| formula | space group | case | observed | functional | remark | result |
|---|---|---|---|---|---|---|
| Sr2Cu2ZnO2Se2 | I4/mmm | - | band gap = 2.16 eV (powder, diffuse reflectance) | LDA (VWN) | - | calculated smallest direct gap 0.472 eV |
| ZrV3B4 | Pmm2 | - | - | HSE06 | doubtful: it includes the strain energy of another functional's geometry | energy of formation -0.85 eV/atom |
| Zn2Cd3SSe4 | Imm2 | - | - | PET-OMat-S (machine-learned potential) | - | lowest optical phonon at the zone centre (negative if imaginary) 37.45 cm⁻¹ |
| YSbO3 | R3m | - | - | HSE06 | - | calculated smallest direct gap 4.891 eV |
| CoNiIn2 | P4/mmm | - | - | PBEsol | - | longitudinal speed of sound in a polycrystal 4.694 km/s; transverse speed of sound in a polycrystal 2.355 km/s; elastic Debye temperature 320.5 K |
| La2CuO2 | I4/mmm | - | - | HSE06 | - | volume 21.6 Å³/atom |
| InGaPAs | R3m | - | - | LAK | doubtful: it includes the strain energy of another functional's geometry | energy of formation -0.44 eV/atom |
| trirutile MgBi2O6 | - | ε_[001] = +1%, uniaxial | - | N12 | - | volume 12.7 Å³/atom |
| Al2PAs | P-4m2 | ε_[001] = +2.4%, uniaxial | - | r2SCAN | - | volume 21.8 Å³/atom |
| In2GaTeSe2 | P3m1 | - | - | r2SCAN+D3(BJ) | - | mean electron mass 0.13 m_e |
| rock salt CdS | Fm-3m | under biaxial strain of +1% in the (110) plane | unstrained CdS (F-43m): volume = 24.81 Å³/atom (diffraction) | MACE-MPA-0 (machine-learned potential) | - | volume 21.1 Å³/atom |
| Na2CdZn3AlGaTe8 | P1 | - | - | MACE-MPA-0 (machine-learned potential) | - | lowest optical phonon at the zone centre (negative if imaginary) 31.48 cm⁻¹ |
| Nb2BC | Amm2 | - | - | AM05+SOC | - | density of states within about 0.2 eV of the Fermi level 0.391 states/eV per atom |
| HfTiSn4 | I422 | - | - | HSE06 | - | volume 24.2 Å³/atom |
| ScBr2I | C2/m | on the lattice of TlBr2I | - | rVV10 | without LO-TO splitting | top optical phonon 160 cm-1 |
| Na4GaBr5 | I4/m | - | - | rev-vdW-DF2 | - | hole mass (harmonic mean over directions) 0.640 m_e |
| KTlS3 | Cmc21 | +3.38% shear strain between [001] and [010] | - | evGW@r2SCAN | - | calculated smallest direct gap 2.465 eV |
| W3MoTe8 | P-6m2 | - | - | MN12-SX | - | calculated smallest direct gap 1.204 eV |
| Mg3HgZn4Te8 | P3m1 | - | - | HSE06 | - | mean electron mass 0.13 m_e |
| La3In2Ga | P-3m1 | ε_[11-20] = +1.5%, uniaxial | - | LDA | - | calculated band gap 0.00 eV |
| PdNi2Al | P4/mmm | - | - | PET-OMat-S (machine-learned potential) | without LO-TO splitting | top optical phonon 303 cm-1 |
| Ta2W2Co | I4/mmm | - | - | PBEsol | not the ground state | energy of formation -0.06 eV/atom |
| Ni2Ge | P6_3/mmc | under biaxial strain of +1% in the (11-20) plane | - | HISS | - | volume 11.3 Å³/atom |
| HfRh2Pt | P4/mmm | in the unit cell of HfRh2Ni | - | HSE06 | - | lowest optical phonon at the zone centre (negative if imaginary) 148.0 cm⁻¹ |
| Sc3Co | P6_3/mmc | in the unit cell of Sc3Sn | - | r2SCAN+rVV10 | doubtful: the cells may be in different spin or electronic states, so their differences needn't come from the stated change | density of states within about 0.2 eV of the Fermi level 1.635 states/eV per atom |
| Cd2Mg2STeSe2 | Amm2 | - | - | PET-MAD-S 1.6 (machine-learned potential) | - | shear modulus (Hill average) 16.42 GPa; Young's modulus (Hill average) 44.04 GPa; highest zone-centre vibration of the computed cell 310.9 cm⁻¹; energy of mixing from Cd2Mg2SSe3 and Cd2Mg2STe3 in the Amm2 structure 16.46 meV/atom; Poisson's ratio (Hill average) 0.341; longitudinal speed of sound in a polycrystal 3.954 km/s |
| Ti3C2N | I4/mmm | in the unit cell of Zr3C2N | - | r2SCAN | - | density of states within about 0.2 eV of the Fermi level 0.349 states/eV per atom |
| Ti2HgI2Br2 | C2/m | - | - | LDA | - | energy of formation -1.10 eV/atom |
| CsRbAu2 | P4/mmm | - | - | r2SCAN | - | energy of formation -0.34 eV/atom |
| BaYPt2 | P4/mmm | - | - | PBEsol | - | elastic Debye temperature 187.5 K |
| TiF | R-3m | under biaxial strain of -2% in the (0001) plane | - | r2SCAN+D3(BJ) | - | density of states within about 0.2 eV of the Fermi level 0.319 states/eV per atom; mean Fermi velocity 1.927 10⁵ m/s; energy relative to the unstrained cell 9.349 meV/atom; mean in-plane stress, positive in tension -5.995 GPa |
| MgSiO3 | C2/m | (001) biaxial strain, ε_∥ = +2.4%, ε_⊥ = 0 | unstrained MgSiO3 (enstatite, Pbca): band gap = 8.8 eV (300 K, normal-incidence specular reflectance) | HSE06 | - | calculated band gap 6.19 eV |